DFT results

PbSi4C5 (R3m), neutral vacant C site (Va_C) (site 2 of 5), 30-site supercell by GFN1-xTB (tight binding) -> theoretical widest band gap in the vicinity of the Fermi level 0.346 eV, theoretical HOMO-LUMO energy gap ΔEHL 0.346 eV
Al8P4Sb3As (R3m) by HSE06 -> theoretical widest band gap in the vicinity of the Fermi level 1.236 eV, theoretical HOMO-LUMO energy gap ΔEHL 1.236 eV
ordered ZrS1.5Se0.5 (P3m1) by r2SCAN -> theoretical widest band gap in the vicinity of the Fermi level 0.781 eV, theoretical HOMO-LUMO energy gap ΔEHL 0.781 eV
SbAlSe3 (P3m1), Ti substituting for Sb, 14.3% Ti by HSEsol (remark: doubtful) -> theoretical widest band gap in the vicinity of the Fermi level 1.377 eV, cell spin magnetic moment 1 μ_B, maximum local spin moment 0.856 μ_B
ordered Hf0.5Zr0.5O2 (Cmmm) by HSE06@PBE -> theoretical widest band gap in the vicinity of the Fermi level 5.638 eV, theoretical HOMO-LUMO energy gap ΔEHL 5.638 eV
LaIn2N3 (P-3m1) by PBEsol -> theoretical widest band gap in the vicinity of the Fermi level 0.335 eV, theoretical HOMO-LUMO energy gap ΔEHL 0.335 eV
BeBr2 (beryllium bromide) (P3_121), Au on the Be site (Au_Be), 1 out of 9 by WC -> theoretical widest band gap in the vicinity of the Fermi level 3.051 eV, theoretical HOMO-LUMO energy gap ΔEHL 0.142 eV
Sb2SeTe2, neutral Sb vacancy in a sheet, 35-atom cell by PBEsol -> theoretical widest band gap in the vicinity of the Fermi level 0.654 eV, theoretical HOMO-LUMO energy gap ΔEHL 0.000 eV
α-cristobalite silica, neutral vacant Si site (Va_Si), 24-site supercell by PBEsol+D3(BJ) -> theoretical widest band gap in the vicinity of the Fermi level 3.829 eV, theoretical HOMO-LUMO energy gap ΔEHL 0.720 eV [expt.: undoped SiO2 (phase not stated): band gap 9.0 eV (indirect)]
BiSbS2I2 (Pmc2_1), Sn on the Bi site (Sn_Bi), 1 out of 4 by HSE06 -> theoretical widest band gap in the vicinity of the Fermi level 1.698 eV, theoretical HOMO-LUMO energy gap ΔEHL 0.000 eV
MgGeO3 (magnesium metagermanate) (Cm), Si on the Ge site (Si_Ge) (6-fold site), 1 out of 6 by PBEsol -> theoretical widest band gap in the vicinity of the Fermi level 0.350 eV, theoretical HOMO-LUMO energy gap ΔEHL 0.350 eV [expt.: undoped MgGeO3 (Pbca): optical gap 5.68 eV (polycrystal, 295 K, diffuse reflectance)]
α-cristobalite-like carbon dioxide by HSE06@PBE -> theoretical widest band gap in the vicinity of the Fermi level 9.022 eV, theoretical HOMO-LUMO energy gap ΔEHL 9.022 eV
Mg3Zn5O8 (Amm2) by PBE -> theoretical widest band gap in the vicinity of the Fermi level 1.723 eV, theoretical HOMO-LUMO energy gap ΔEHL 1.723 eV
CsICl2 (R-3m), S substituting for I, 1 in 8 by PBE+D3(BJ) -> theoretical widest band gap in the vicinity of the Fermi level 1.567 eV, theoretical HOMO-LUMO energy gap ΔEHL 0.000 eV
γ-silicon nitride, neutral vacant Si site (Va_Si) (6-fold site), 28-site supercell by WC -> theoretical widest band gap in the vicinity of the Fermi level 2.249 eV, theoretical HOMO-LUMO energy gap ΔEHL 0.000 eV [expt.: undoped Si3N4 (cubic spinel, Fd-3m): band gap 4.8 eV (powder, soft X-ray absorption and emission spectroscopy)]
zinc-blende ZnSe by PBE+D3 -> theoretical widest band gap in the vicinity of the Fermi level 1.371 eV, theoretical HOMO-LUMO energy gap ΔEHL 1.371 eV [expt.: band gap 2.67 eV (zincblende)]
MoTe4Br, neutral vacant Te site (Va_Te) (site 1 of 4) in a sheet, 36-site supercell by HSE06@PBE -> theoretical widest band gap in the vicinity of the Fermi level 1.348 eV, theoretical HOMO-LUMO energy gap ΔEHL 1.348 eV
Ba2ZrSnO6 (P4/mmm), neutral Zr self-interstitial (Zr_i), 30-site supercell by HSE06@PBE -> theoretical widest band gap in the vicinity of the Fermi level 2.964 eV, theoretical HOMO-LUMO energy gap ΔEHL 1.491 eV [expt.: undoped BaZr0.5Sn0.5O3 (alloy, Pm-3m): band gap 4.2 eV (UV-vis diffuse reflectance at room temperature)]
Ag4HfS4 (I-42m) by PBE0@PBE -> theoretical widest band gap in the vicinity of the Fermi level 2.958 eV, theoretical HOMO-LUMO energy gap ΔEHL 2.958 eV
ordered In0.5Ga0.5Se (R3m), Pb on the Ga site (Pb_Ga), (0001) biaxial strain ε∥ = +2% (ordered-cell indexing), 14.3% Pb by optB86b-vdW -> theoretical widest band gap in the vicinity of the Fermi level 0.233 eV, theoretical HOMO-LUMO energy gap ΔEHL 0.000 eV
silicon-I, neutral H in an interstitial position (H_i), 32-site supercell by WC -> theoretical widest band gap in the vicinity of the Fermi level 0.236 eV, theoretical HOMO-LUMO energy gap ΔEHL 0.000 eV [expt.: undoped Si (diamond structure, Fd-3m): band gap 1.11 eV]
KLaTi2O6 (P4/mmm) by LDA -> theoretical widest band gap in the vicinity of the Fermi level 1.863 eV, theoretical HOMO-LUMO energy gap ΔEHL 1.863 eV
Se (selenium) (P3_121), neutral O in an interstitial position (O_i), 27-site supercell by PBEsol -> theoretical widest band gap in the vicinity of the Fermi level 0.346 eV, theoretical HOMO-LUMO energy gap ΔEHL 0.346 eV [expt.: undoped Se (hexagonal (grey, metallic), P3121): band gap 1.79 eV (300 K)]
NaYS2 (sodium yttrium sulfide) (R-3m) by LDA -> theoretical widest band gap in the vicinity of the Fermi level 2.101 eV, theoretical HOMO-LUMO energy gap ΔEHL 2.101 eV [expt.: NaYS2 (R-3m): band gap 4.01 eV (doped, band edge in photoluminescence excitation)]
GaAl2P3 (P3m1), Hg on the Ga site (Hg_Ga), 1 out of 4 by PBE -> theoretical widest band gap in the vicinity of the Fermi level 1.242 eV, theoretical HOMO-LUMO energy gap ΔEHL 0.000 eV
β-SbO2 (C2/c), Ge substituting for Sb (4-fold site), 1 in 12 by PBE0 (remark: doubtful) -> theoretical widest band gap in the vicinity of the Fermi level 2.721 eV [expt.: undoped SbO2 (phase not stated): optical gap 2.95 eV (UV spectroscopy)]
berndtite (tin disulfide) (P-3m1), In on the Sn site (In_Sn), 1 out of 9 by r2SCAN+rVV10 (remark: doubtful) -> theoretical widest band gap in the vicinity of the Fermi level 1.318 eV [expt.: SnS2 (P-3m1): band gap 2.22 eV (single crystal, n-type, grown by chlorine vapor transport)]
MoTe2, Se substituting for Te in a sheet, 1 in 24 by HSE06@PBE -> theoretical widest band gap in the vicinity of the Fermi level 1.710 eV, theoretical HOMO-LUMO energy gap ΔEHL 1.710 eV
MgCdTe2 (R3m) by PBE0 -> theoretical widest band gap in the vicinity of the Fermi level 2.826 eV, theoretical HOMO-LUMO energy gap ΔEHL 2.826 eV
Pb2STe (R-3m), Cl substituting for S, 1 in 7 by r2SCAN -> theoretical widest band gap in the vicinity of the Fermi level 0.851 eV, theoretical HOMO-LUMO energy gap ΔEHL 0.000 eV
LiOH (lithium hydroxide) (P4/nmm) by PBE+D3(BJ) -> theoretical widest band gap in the vicinity of the Fermi level 4.364 eV, theoretical HOMO-LUMO energy gap ΔEHL 4.364 eV
Ga5AlN6 (P3m1), P on the N site (P_N) (site 1 of 6), 1 out of 24 by HSE06@PBE -> theoretical widest band gap in the vicinity of the Fermi level 2.435 eV, theoretical HOMO-LUMO energy gap ΔEHL 2.435 eV